Crystal, Space group, Case, Theory, Remark, Result, expt.
WMoO6, I4/mmm, "+1.5% biaxial strain in the (100) plane, other dimensions held", DFT (PBEsol), -, average nearest-neighbor distance 1.881 angstrom; shortest W–neighbor distance in the first coordination shell 1.846 angstrom; longest W–X distance (X = first-shell neighbor) 1.959 angstrom, -
InAlPAs, P3m1, +1% biaxial strain in the (0001) plane, GW (G0W0 from PBE), -, computed band gap 1.9 eV, -
TiN (titanium nitride), -, -, DFT (PBE), -, cell volume per atom 10 Å³ per atom, volume = 9.51 Å³/atom (diffraction)
B2 RuGa, -, -, PET-OMAD-S (machine-learned potential), -, cell volume per atom 13 Å³ per atom, volume = 13.64 Å³/atom (diffraction)
TaWO5, Amm2, -, PBE+rVV10L, doubtful: it includes the strain energy of another functional's geometry, formation energy per atom -2.4 eV/atom, -
Hf2Zr2Se4Te3S, -, "two-dimensional structure, +1% uniaxial strain along a shortest lattice vector", CHGNet 0.3.0 (machine-learned potential), -, energy relative to the unstrained structure 0.196 meV atom⁻¹; 2D uniaxial stress σ (positive in tension) 0.158 N/m, -
Na5Ni9O16, P2/m, -, PBE+U, -, "computed lowest unoccupied minus highest occupied band energy on the Brillouin-zone sampling grid (can exceed the band gap, 0 if smaller than 0.1 eV) 0.11 eV", -
GaP (gallium phosphide), -, two-dimensional structure, HSE06@PBE, -, ionization energy 5.8 eV, -
Sn2BiTaO6, Fm-3m, -, DFT (r2SCAN), doubtful: it includes the strain energy of another functional's geometry, formation energy per atom -1.6 eV/atom, -
CdZn4Se5, I-4m2, -2% biaxial strain in the (100) plane, PBE+D3, -, cell volume per atom 23 Å³ per atom, -
LiCuCl2, R-3m, at 9 GPa, MACE-MPA-0 (machine-learned potential), -, cell volume per atom 15 Å³ per atom, -
ScRh6C2S2, Pm, +3% biaxial strain in the (100) plane, PET-OMat-S (machine-learned potential), -, cell volume per atom 14 Å³ per atom, -
HfWCSn, R3m, -, DFT (PBEsol), -, density of states within about 0.2 eV of the Fermi energy 0.502 states/eV per atom; mean Fermi velocity ⟨v_F⟩ 4.832 10⁵ m/s, -
Al2Ga2P2AsSb, Cm, -1.5% biaxial strain in the (100) plane, GFN1-xTB (tight binding), -, cell volume per atom 23 Å³ per atom, -
SnSiC2, R3m, +2.4% biaxial strain in the (0001) plane, RPBE+D3, -, energy relative to the unstrained structure 17.03 meV atom⁻¹; ⟨σ_∥⟩ (tension positive) 8.250 GPa, -
CrBr2 (chromium(II) bromide), C2/m, at 1.5 GPa, rVV10, not the ground state, wavenumber of the lowest-lying optical phonon at the Brillouin zone centre (negative if imaginary) 74.73 cm^-1, -